Simulation summary

| formula | space group | system | functional | remark | result | expt. |
|---|---|---|---|---|---|---|
| fcc Cu | - | biaxially strained by -3% in the (110) plane | PBE | - | volume 11.7 Å³/atom | unstrained Cu (Fm-3m): volume 11.49 Å³/atom (180 K, diffraction) |
| PbZnO2 | P4mm | - | HSE03 | - | calculated smallest direct gap 3.005 eV | - |
| MoPAs | Cmc21 | +3.6% strain along [100], no Poisson relaxation | r2SCAN | - | density of states within about 0.2 eV of the Fermi level 0.193 states/eV per atom; energy relative to the unstrained cell 17.06 meV/atom; uniaxial stress, positive in tension 9.380 GPa | - |
| wurtzite ZnO | P63mc | - | PET-MAD-S 1.6 (machine-learned potential) | - | lowest optical phonon at the zone centre (negative if imaginary) 92.97 cm⁻¹ | - |
| ScSb3Se2Te4 | R3m | - | MACE-MPA-0+D3(BJ) (machine-learned potential) | - | lowest optical phonon at the zone centre (negative if imaginary) 22.40 cm⁻¹ | - |
| H2NiO2 | P-3m1 | +1.5% biaxial strain in the (0001) plane | vdW-DF-C09 | without LO-TO splitting | highest zone-center phonon 3454 cm-1 | unstrained H2NiO2 (beta, brucite type, P-3m1): highest zone-centre phonon 3636 cm⁻¹ (powder, 300 K, FTIR transmission) |
| TaMoS4 | P-6m2 | - | optB88-vdW | - | volume 19.1 Å³/atom | - |
| Mg3CrO5 | P4/nmm | - | PBE+U | - | lattice constant a 6.584 Å; lattice constant c 4.788 Å | - |
| WMoO6 | P4/mmm | P4/mmm-type order, 33% pairs of dissimilar atoms | PBE | - | energy relative to the Fm-3m order -0.633 meV/atom | - |
| SrTi2B2O7 | R32 | uniaxial [11-20] strain of +3% | PBEsol | - | lattice constant a 5.089 Å; lattice constant c 24.68 Å; density 2.795 g/cm³; mean distance to the nearest neighbour 1.585 Å; shortest distance from Ti to its first shell of neighbours 1.810 Å; longest distance from Ti to its first shell of neighbours 1.955 Å | - |
| CoAl4 | I4/m | +1.6% strain along [001], no Poisson relaxation | EAM (force field) | - | energy relative to the unstrained cell 1.764 meV/atom; uniaxial stress, positive in tension 2.258 GPa | - |
| CoNi3 | P4/mmm | - | PET-OMat-S (machine-learned potential) | - | volume 10.9 Å³/atom | - |
| Pb2SnCd2S5 | R3m | - | PET-MAD-S 1.6 (machine-learned potential) | - | lowest optical phonon at the zone centre (negative if imaginary) 33.56 cm⁻¹ | - |
| Ruddlesden-Popper Sr2TiO4 | I4/mmm | - | PET-MAD-S 1.6+D3(BJ) (machine-learned potential) | - | lowest optical phonon at the zone centre (negative if imaginary) 122.8 cm⁻¹ | - |
| TaNbAsP | Imm2 | uniaxial [100] strain of -3% | PBEsol | - | longest distance from P to its first shell of neighbours 2.533 Å; mean transverse strain 0.990 % | - |
| Ag5CuGaSn | Pmm2 | uniaxial [100] strain of -0.75% | PBE | - | density of states within about 0.2 eV of the Fermi level 0.268 states/eV per atom; energy relative to the unstrained cell 0.317 meV/atom; uniaxial stress, positive in tension -0.640 GPa | - |
| HfRuC | P-62m | - | r²SCAN+rVV10 | - | density of states within about 0.2 eV of the Fermi level 0.448 states/eV per atom | - |
| Ba2YCu3O8 | P4/mmm | biaxially strained by -3% in the (001) plane | r2SCAN | - | lattice constant a 3.764 Å; lattice constant c 11.70 Å; density 6.834 g/cm³; mean distance to the nearest neighbour 2.059 Å; shortest distance from O to its first shell of neighbours 1.882 Å; longest distance from O to its first shell of neighbours 2.058 Å | - |
| Ga3AlP3As | R3m | +2% biaxial strain in the (0001) plane | GFN1-xTB (tight binding) | - | volume 23.0 Å³/atom | - |
| ScPO4 | I-4 | - | PBE+D3(BJ)-ATM | - | volume 20.3 Å³/atom | ScPO4 (I41/amd): volume 10.50 Å³/atom (diffraction) |
| PbCO4 | I41md | - | PBEsol | doubtful: it includes the strain energy of another functional's geometry | formation energy -0.88 eV/atom | - |
| Hg6Si2O7 | - | freestanding sheet, uniaxial ε = +1.2% along the shortest lattice translation | PBE | - | transverse strain in the plane -0.452 % | - |
| ZrTiP2Cl2 | - | freestanding sheet, under an in-plane biaxial strain of +1% | r2SCAN | doubtful | ionization potential 5.81 eV | - |
| SrMn2BiO6 | I4mm | -2.4% uniaxial strain along [100] | r2SCAN | - | magnetic moment 0.70 μB/atom | - |